Computed values

Calculations on In (space group I4/mmm) (at 2 GPa) with PBE+D4 yield a density of states within about 0.2 eV of the Fermi level of 0.433 states/eV per atom, a mean Fermi velocity of 15.36 10⁵ m/s, a Drude plasma energy (mean over directions) of 10.98 eV, a Drude plasma energy (in the basal plane) of 11.19 eV, a Drude plasma energy (along c) of 10.54 eV and a resistivity times mean free path, ρλ (mean over directions) of 6.790 10⁻¹⁶ Ω m². As measured, In (I4/mmm) at ambient pressure has a plasma energy of 10.9 eV (unrestricted Drude plus two-Lorentz fit).

Calculations on TaSiCSn (space group Pmm2) (-0.5% uniaxial strain along [001]) with r²SCAN (remark: doubtful) yield a mean Fermi velocity of 3.237 10⁵ m/s.

With rev-vdW-DF2, we obtain for AgPO3 (space group R3m) an energy of formation of -1.32 eV/atom.

Calculations on ZnCdTe2 (space group P3m1) (+1.5% biaxial strain in the (0001) plane) with GGA-PBEsol yield a strain normal to the (0001) plane of -0.960 %.

With DFT-LDA, we obtain for Ge2BiSbTe5 (space group R3m) (+1.6% biaxial strain in the (0001) plane) a theoretical band gap of 0.26 eV.

With GGA-PBEsol, we obtain for Nb2PbO6 (space group R3) (+1% biaxial strain in the (0001) plane, other dimensions held) (remark: doubtful) a mean electron mass of 5.57 m_e.

With GGA-PBEsol, we obtain for MnNb4C2S4 (space group P2/m) (+1% uniaxial strain along [100]) a net moment of 0.15 μB/atom.

Calculations on WS2 (space group P6_3/mmc) (+2.4% biaxial strain in the (0001) plane) with rSCAN yield a theoretical smallest direct gap of 1.633 eV. Experimentally, unstrained WS2 (P63/mmc) has a smallest direct gap of 1.97 eV (spectroscopic ellipsometry).

With GGA-PBE, we obtain for wurtzite InSb (space group P63mc) (remark: without LO-TO splitting) a top optical phonon of 167 cm-1. In the lab, InSb (F-43m) shows a highest zone-centre phonon of 184.8 cm⁻¹.

With GGA-PBEsol, we obtain for Al2Ga3InSb6 (space group P3m1) an energy of formation of -0.09 eV/atom.

Calculations on B2 NiAl (space group Pm-3m) (+1.5% biaxial strain in the (001) plane, other dimensions held) with revPBE yield a density of states within about 0.2 eV of the Fermi level of 0.449 states/eV per atom, a mean Fermi velocity of 7.002 10⁵ m/s, an energy relative to the unstrained cell of 5.215 meV/atom and a mean in-plane stress, positive in tension of 4.523 GPa.

With GGA-PBEsol, we obtain for HfSiO4 (space group P63mc) (remark: doubtful: it includes the strain energy of another functional's geometry) an energy of formation of -2.98 eV/atom. Experimentally, HfSiO4 (I41/amd) has a formation enthalpy of -2050 kJ/mol, or -3.542 eV/atom (powder, 298 K, drop solution calorimetry).

With GGA-PBEsol, we obtain for Nb3Ti2CN4 (space group Immm) (+2.4% biaxial strain in the (010) plane) a longest distance from N to its first shell of neighbours of 2.246 Å and a strain normal to the (010) plane of -1.096 %.

Calculations on AlScBi2O6 (space group P-6m2) with GGA-PBEsol yield a volume of 13.6 Å³/atom.

Calculations on ZnSnO2 (space group R3m) with MACE-MPA-0 (machine-learned potential) yield a volume of 15.7 Å³/atom.

Calculations on an ultrathin sheet of WSe2 (on the lattice of WS2) with rev-vdW-DF2 yield an electron affinity of 3.66 eV.

Calculations on β-InSe (+0.5% biaxial strain in the (0001) plane) with PBE+D3(BJ) yield an energy relative to the unstrained cell of 0.256 meV/atom and a mean in-plane stress, positive in tension of 0.361 GPa.

Calculations on MoMn6O12 (space group R-3) with PBE+U yield a volume of 10.8 Å³/atom.

With PBE+U, we obtain for MoVCsO6 (space group Imma) a volume of 14.8 Å³/atom.

Calculations on NbMnCoAl (space group F-43m) (-1% biaxial strain in the (001) plane) with GGA-PBEsol yield an energy relative to the unstrained cell of 3.406 meV/atom and a mean in-plane stress, positive in tension of -4.122 GPa.

Calculations on WTiO5 (space group I4mm) with GGA-PBEsol (remark: doubtful) yield a mean electron mass of 0.37 m_e.

With GGA-PBE, we obtain for Sn3NbS8 (space group R-3m) an elastic constant C44 of 19.92 GPa, a Poisson's ratio (Hill average) of 0.263, a longitudinal speed of sound in a polycrystal of 3.916 km/s, a transverse speed of sound in a polycrystal of 2.220 km/s and an elastic Debye temperature of 254.1 K.

Calculations on Cu3Au-type Pt3Sc with GGA-PBEsol yield a volume of 15.5 Å³/atom. In experiments on it, the volume is 15.45 Å³/atom (diffraction).

Calculations on Co3InSnS2 (space group R-3m) (+1.5% biaxial strain in the (11-20) plane) with rev-vdW-DF2 yield an energy relative to the unstrained cell of 4.354 meV/atom and a mean in-plane stress, positive in tension of 2.892 GPa.